First-principles data

SrCaTe$_{4}$ [P4/nbm, No. 125]
functional: PET-MAD-S 1.6 (machine-learned potential)
atomic volume: 33.2 Å³/atom

(110) Co$_{2}$PtAl$_{3}$ surface [P4/mmm, No. 123], 7.9 Å film
functional: r2SCAN
magnetic moment: 0.26 μB per atom

KCN$_{4}$HO$_{5}$ [Cc, No. 9], neutral nitrogen vacancy (VN) (site 3 of 4), 24-atom cell
functional: r2SCAN
total magnetization of the cell: 1 Bohr magnetons
largest atomic spin magnetic moment: 0.438 Bohr magnetons

Hf2Ta3Si4 [P21/c], neutral Si vacancy (next to 4 Hf, 1 Si and 4 Ta), 36-atom cell
functional: GAM
electronic DOS in a window of about ±0.4 eV centered on the Fermi energy: 0.315 states/eV per atom

MgCd$_{4}$S$_{3}$TeSe [Pm, No. 6]
functional: PBEsol+D3(BJ)
remark: doubtful: it includes the strain energy of another functional's geometry
ΔH$_{mix}$ relative to MgCd$_{4}$S$_{3}$Se$_{2}$ (R3m) and MgCd$_{4}$S$_{3}$Te$_{2}$ (R3m): 0.318 meV per atom

FeCo4Al5 [P4/mmm], neutral Co vacancy (site 1 of 2), 40-atom cell, from the pure elements
functional: MACE-MPA-0 (machine-learned potential)
formation enthalpy: 1.30 eV

Pd$_{2}$Au$_{3}$Cu [C2/m, No. 12], neutral antisite gold on the palladium sublattice (AuPd) (site 3 of 3), 36-atom cell
functional: r2SCAN
average displacement of first-nearest-neighbor atoms away from the defect site: 0.018 Å
greatest distance moved by any host atom: 0.038 Å

YbPdPb [P-62m], Au substituting for Pd (next to 3 Pb and 6 Yb), 5.56% Au
functional: mBEEF
electronic DOS in a window of about ±0.4 eV centered on the Fermi energy: 0.437 states/eV per atom

(110) CrMoAs$_{2}$ surface [Pmc2$_{1}$, No. 26], 14.5 Å film
functional: SCAN+rVV10
remark: doubtful: it includes the strain energy of another functional's geometry
surface energy per unit area: 1.01 J m-2

Zr$_{4}$C$_{2}$SbS [P-6m2, No. 187]
functional: HSE06
electronic DOS in a window of about ±0.4 eV centered on the Fermi energy: 0.309 states/eV per atom

(100) LaAg$_{2}$Si$_{2}$ surface [I4/mmm, No. 139], 8.5 Å film
functional: r2SCAN
electron work function: 3.80 eV

(100) Mg$_{5}$HfAu$_{6}$ surface [C2/m, No. 12], 20.9 Å film
functional: SG4
electronic DOS in a window of about ±0.2 eV centered on the Fermi energy: 0.389 states/eV per atom

Pb$_{2}$SeTe [P4/nmm, No. 129]
functional: HSE06
theoretical VBM–CBM gap: 0.81 eV
lab value: PbSe0.5Te0.5 (alloy, Fm-3m): band gap = 0.3 eV (300 K, optical gap)

Y6Rh5Cu [Cmmm], (010) surface, 7.2 Å film
functional: HSE06
remark: doubtful
electronic DOS in a window of about ±0.2 eV centered on the Fermi energy: 0.530 states/eV per atom

AuZn5 [P-62m], Al substituting for Zn (next to 3 Au and 9 Zn), 3.33% Al
functional: HISS
electronic DOS in a window of about ±0.4 eV centered on the Fermi energy: 0.171 states/eV per atom

BaCuSb [P6$_{3}$/mmc, No. 194], substitutional tin impurity at the antimony site (SnSb), 1 in 8
functional: HSE06
remark: doubtful
total magnetization of the cell: 0.000 Bohr magnetons
largest atomic spin magnetic moment: 0.000 Bohr magnetons

Fe$_{4}$Sb$_{4}$Se$_{3}$S [P1, No. 1]
functional: HSE06
theoretical VBM–CBM gap: 1.22 eV

InGa$_{4}$AlN$_{6}$ [R3, No. 146], neutral antisite aluminum on the gallium sublattice (AlGa) (site 2 of 2), 24-atom cell, from the pure elements
functional: PBEsol
formation enthalpy: -1.78 eV

Hg$_{4}$Zn$_{3}$Te$_{7}$ [Cm, No. 8], substitutional indium impurity at the mercury site (InHg) (site 4 of 4), 1 in 12
functional: HSE06
theoretical width of the largest electronic gap close to E$_{F}$: 0.344 eV
theoretical energy gap between occupied and unoccupied states: 0.000 eV

(010) Co$_{2}$PtNi$_{3}$ surface [Amm2, No. 38], 6.4 Å film
functional: HSEsol
remark: doubtful: the run may have ended in a false, metastable or unconverged electronic or spin state
magnetic moment: 1.19 μB per atom

YSc2Zn [P4mm], neutral Zn vacancy, 32-atom cell
functional: PBEsol
electronic DOS in a window of about ±0.4 eV centered on the Fermi energy: 1.417 states/eV per atom

Sr3Fe2GaO9 [P-3m1], neutral Sr vacancy (site 1 of 2), 45-atom cell, from the pure elements
functional: HSE06
remark: doubtful: it includes the strain energy of another functional's geometry
formation enthalpy: 10.03 eV

Rh$_{2}$PtNiAl$_{4}$ [R-3m, No. 166]
functional: MGGAC
electronic DOS in a window of about ±0.4 eV centered on the Fermi energy: 0.486 states/eV per atom

tetragonal SrMoO$_{4}$, substitutional gallium impurity at the molybdenum site (GaMo), 1 in 4
functional: r2SCAN
total magnetization of the cell: 3 Bohr magnetons
largest atomic spin magnetic moment: 0.624 Bohr magnetons